According to revPBE, Li3CoF6 [R-3] has a maximum local spin moment of 3.108 Bohr magnetons. At the GGA-PBEsol level, FeKTe2 [C2/c] (+1.5% biaxial strain in the (010) plane) shows a maximum local spin moment of 2.885 Bohr magnetons. According to LDA, CrLiS2 [C2/m] (+1.6% biaxial strain in the (001) plane) has a maximum local spin moment of 2.586 Bohr magnetons. As measured, unstrained CrLiS2 (phase not stated) has an ordered moment of 2.26 μB (for Cr, 4.2 K). At the r²SCAN level, V2TiHfO8 [Cmm2] (-2% biaxial strain in the (010) plane) shows a maximum local spin moment of 1.032 Bohr magnetons, an energy difference ΔE with respect to the unstrained lattice of 20.16 meV atom⁻¹ and an average in-plane normal stress (+ tensile, − compressive) of -14.46 GPa. According to HSEsol, FeNd2O4 [I4/mmm] has a maximum local spin moment of 3.268 Bohr magnetons. At the GGA-PBE level, Ni3V3Sb4 [I-4] shows a maximum local spin moment of 1.720 Bohr magnetons. At the GGA-PBE level, Al8EuSr [Cmmm] shows a maximum local spin moment of 6.549 Bohr magnetons. At the r²SCAN level, Mn2Ba5SbO10 [I4/mmm] shows a maximum local spin moment of 3.520 Bohr magnetons. According to PBE+U, As2V2O7 [P21/c] has a maximum local spin moment of 2.680 Bohr magnetons. At the r²SCAN level, a freestanding sheet of Zn2CuI6 (remark: doubtful) shows a maximum local spin moment of 0.360 Bohr magnetons. According to r²SCAN, Nb2Zn2Ni2O9 [P-3c1] has a maximum local spin moment of 1.670 Bohr magnetons. At the PBE+U level, Al4NiBaO8 [Imm2] shows a maximum local spin moment of 1.820 Bohr magnetons. At the GGA-PBE level, Co3Rh2Sr8 [P4mm] shows a maximum local spin moment of 1.360 Bohr magnetons. At the WC level, HfVO4 [P-4m2] shows a maximum local spin moment of 1.031 Bohr magnetons. According to PBE+U, TlZnGd [P63/mmc] has a maximum local spin moment of 7.251 Bohr magnetons. At the PBE+U level, V2NiRb3O8 [P-3m1] shows a maximum local spin moment of 1.810 Bohr magnetons. According to GGA-PBE, FeCo2Ga2 [Pmma] has a maximum local spin moment of 2.490 Bohr magnetons. According to GGA-PBE, a freestanding sheet of CoC2N2S2 has a maximum local spin moment of 0.744 Bohr magnetons. According to GGA-PBEsol, Bi2Mn2Ba [I4/mmm] has a maximum local spin moment of 3.700 Bohr magnetons and a DOS within ~0.2 eV of EF of 0.134 states/eV per atom. Experimentally, it has an ordered moment of 3.83 μB (ThCr2Si2-type, single crystal, for Mn, 4 K, single-crystal neutron diffraction). At the HSE level, VMg4N4 [P-43m] (+1.2% biaxial strain in the (110) plane) shows a maximum local spin moment of 1.032 Bohr magnetons. According to GGA-PBE, MnFeAs [P-62m] (-3% biaxial strain in the (10-10) plane) has a maximum local spin moment of 2.986 Bohr magnetons, an energy difference ΔE with respect to the unstrained lattice of 20.38 meV atom⁻¹ and an average in-plane normal stress (+ tensile, − compressive) of -8.582 GPa. In the lab, unstrained MnFeAs (tetragonal, P4/nmm) shows an ordered moment of 3.6 μB (for Mn, 290 K). According to PBE+U, CrTl2O2F [P-3m1] has a maximum local spin moment of 3.040 Bohr magnetons. At the r²SCAN level, a freestanding sheet of H2FeO2 (-1% biaxial strain in its plane) shows a maximum local spin moment of 3.669 Bohr magnetons. According to r²SCAN, CoCu3F6 [P21/c] has a maximum local spin moment of 0.970 Bohr magnetons. At the HSEsol level, NiLaO3 [R-3c] shows a maximum local spin moment of 1.187 Bohr magnetons. At the GGA-PBEsol level, ErGa2 [P6/mmm] shows a maximum local spin moment of 2.485 Bohr magnetons. At the PBE+rVV10L+U level, CrAgTe2 [R3m] shows a maximum local spin moment of 3.455 Bohr magnetons. At the PBE+U level, Bi3Mn2O7 [Cmc21] shows a maximum local spin moment of 4.340 Bohr magnetons. According to GGA-PBEsol, Ni3MgO4 [R-3m] (+2.4% biaxial strain in the (11-20) plane, other dimensions held) has a maximum local spin moment of 1.282 Bohr magnetons, an energy difference ΔE with respect to the unstrained lattice of 13.51 meV atom⁻¹ and an average in-plane normal stress (+ tensile, − compressive) of 10.09 GPa. At the GGA-PBEsol level, Sb2FeGaO6 [R3] (-2% biaxial strain in the (0001) plane) shows a maximum local spin moment of 3.908 Bohr magnetons, an energy difference ΔE with respect to the unstrained lattice of 9.500 meV atom⁻¹ and an average in-plane normal stress (+ tensile, − compressive) of -6.017 GPa. According to PBE+U, HfCoAgF7 [Cmcm] has a maximum local spin moment of 2.800 Bohr magnetons. According to r²SCAN, FeMnZn2F10 [P21/c] has a maximum local spin moment of 4.280 Bohr magnetons.